How well do first-principles methods describe Cs2NaLuCl6 double perovskite?

Lattice constant a. In the lab it is 10.655 Å (elpasolite (cubic K2NaAlF6 type), powder X-ray diffraction). Calculations give 10.83 Å with DFT (PBE) and 10.77 Å with hybrid DFT (HSE06).

Formation energy. Experiment gives -2390 kJ/mol, or -2.48 eV/atom (formation enthalpy, ideal cryolite (elpasolite), cubic, single crystal, 298 K, solution calorimetry with thermochemical cycle). Calculations give -2.499 eV/atom with r²SCAN0, -2.532 eV/atom with PET-MAD-S 1.6+D3(BJ) (machine-learned potential), -2.17 eV/atom with DFT (PBE), -2.173 eV/atom with DFT (PBEsol), -2.071 eV/atom with N12, -2.273 eV/atom with hybrid DFT (HSE06), -2.456 eV/atom with DFT (r2SCAN) and -2.305 eV/atom with PBE0.